Simulation summary

We ran r2SCAN on cubic CTi2 and found that its ΔH_f is -0.80 eV atom⁻¹. When In5GaN6 in P31m (+3% uniaxial strain along [1-100]) is calculated with LDA, the length of lattice vector a is 6.090 Å, the cell parameter along the c axis is 5.538 Å, the ρ is 6.944 g/cm3, the average distance from each atom to its closest neighbor is 2.057 Å, the distance from indium to the closest atom in its first coordination shell is 2.126 Å and the longest In bond length in the first coordination shell is 2.183 Å. We ran r²SCAN+rVV10 on In8S3Se3Te2 in P3m1 and found that its electron effective mass is 0.12 m_0. We ran PBEsol on CoNi5Sn2 in Amm2 (at 5 GPa) and found that its length of lattice vector a is 4.145 Å, its length of lattice vector b is 5.174 Å, its cell parameter along the c axis is 9.031 Å, its ρ is 10.11 g/cm3, its average distance from each atom to its closest neighbor is 2.500 Å and its average distance from the Co site to its 12 nearest neighbors is 2.570 Å. We ran r2SCAN on HfSi4TiV2 in Pm (remark: doubtful: it includes the strain energy of another functional's geometry) and found that its ΔH_f is -0.59 eV atom⁻¹. We ran PBEsol on CsInTe3 in P21/c and found that its ΔH_f is -0.53 eV atom⁻¹. When MnTe2 in Pa-3 (+1.5% biaxial strain in the (110) plane) is calculated with LAK, the calculated electronic band gap is 0.00 eV. We ran PBEsol on B3GaP4 in Cm (remark: doubtful: the gap is so narrow that the bands may be inverted) and found that its directionally averaged hole effective mass (harmonic mean) is 0.271 m_0. When FeNi in P4mm (started as P4mm) is calculated with PBEsol, the average DOS within approximately ±0.2 eV of the Fermi level is 0.785 states/eV per atom, the spin polarization ratio near the Fermi energy is -46.31 % and the largest local spin magnetic moment μ_spin is 2.674 μB. As measured, FeNi (alloy, Fm-3m) has an ordered moment of 2.6 μB (for Fe, neutron diffuse scattering). When ordered ZnS0.5Se0.5 in R3m is calculated with PBE, the V/N is 22.0 A^3/atom. We ran LDA on GeSi3O8 in C2/m and found that its distance from silicon to the closest atom in its first coordination shell is 1.756 Å and its longest Si bond length in the first coordination shell is 1.827 Å. We ran r2SCAN on CNRuTi in P63mc (at 2 GPa) and found that its V/N is 10.5 A^3/atom. We ran MACE-MPA-0 (machine-learned potential) on Sr2PbNbO6 in P4mm and found that its lowest optical phonon frequency at Γ (imaginary shown as negative) is -40.97 cm-1. We ran PBE+D3(BJ) on 3R-MoSSe and found that its electron effective mass is 0.57 m_0. When Ga2InN6Sc3 in P3m1 is calculated with LDA, the directionally averaged hole effective mass (harmonic mean) is 0.629 m_0. When MgTe in F-43m is calculated with PET-OMat-S (machine-learned potential), the V/N is 34.5 A^3/atom. Experimentally, MgTe (P63mc) has a volume of 33.00 Å³/atom (diffraction). When B3Ga2N3Sb2 in Cm is calculated with PET-MAD-S 1.6 (machine-learned potential), the lowest optical phonon frequency at Γ (imaginary shown as negative) is -423.5 cm-1. We ran vdW-DF-C09 on AgBiLi2 in Pm-3m (remark: doubtful: it includes the strain energy of another functional's geometry) and found that its ΔH_f is -0.27 eV atom⁻¹. We ran PBEsol on Pt2Si in P63/mmc (at 3 GPa) and found that its average DOS within approximately ±0.2 eV of the Fermi level is 0.424 states/eV per atom. We ran r²SCAN+D3(BJ) on a sheet of Bi3In2GaSe6Te3 and found that its calculated minimum direct band gap is 1.215 eV. When Cl2CoF2Ni in Cmmm is calculated with LDA, the V/N is 13.4 A^3/atom. When HfSe4Sn in P-3m1 is calculated with r²SCAN+rVV10, the V/N is 25.8 A^3/atom. We ran HSE06 on a 2D form of Br2HfN2Zr (+6% uniaxial strain in its plane, at right angles to a shortest lattice vector) and found that its ionization energy is 6.94 eV. We ran MACE-MPA-0 (machine-learned potential) on Co2GeSi in P21/m and found that its V/N is 12.4 A^3/atom. When As3LaSb2 in P-6m2 is calculated with LDA (remark: doubtful), the average DOS within approximately ±0.2 eV of the Fermi level is 0.343 states/eV per atom. When Li6Mn2O7 in C2/m is calculated with PBE+U, the V/N is 8.8 A^3/atom. We ran r2SCAN on rutile O2Sn (+1.6% biaxial strain in the (001) plane, other dimensions held) and found that its electron effective mass is 0.20 m_0. As measured, unstrained O2Sn (P42/mnm) has an electron mass of 0.3 m_e (density-of-states). When NiSe in Fm-3m is calculated with PBEsol, the calculated electronic band gap is 0.00 eV. We ran PBEsol on Cd2Pd in I4/mcm and found that its ρ is 9.541 g/cm3, its average distance from each atom to its closest neighbor is 2.759 Å, its length of lattice vector a is 6.391 Å, its cell parameter along the c axis is 5.646 Å and its average distance from the Cd site to its 15 nearest neighbors is 3.209 Å. We ran r2SCAN on Ga2LaNi in Cmmm (at 9 GPa) and found that its length of lattice vector a is 4.115 Å, its length of lattice vector b is 17.19 Å, its cell parameter along the c axis is 4.104 Å, its ρ is 7.711 g/cm3 and its average distance from each atom to its closest neighbor is 2.566 Å. We ran PBEsol on CoOPdS in R3m and found that its V/N is 12.6 A^3/atom. We ran HSE06@PBE on GaNaSe2 in I4/mcm and found that its calculated minimum direct band gap is 2.578 eV.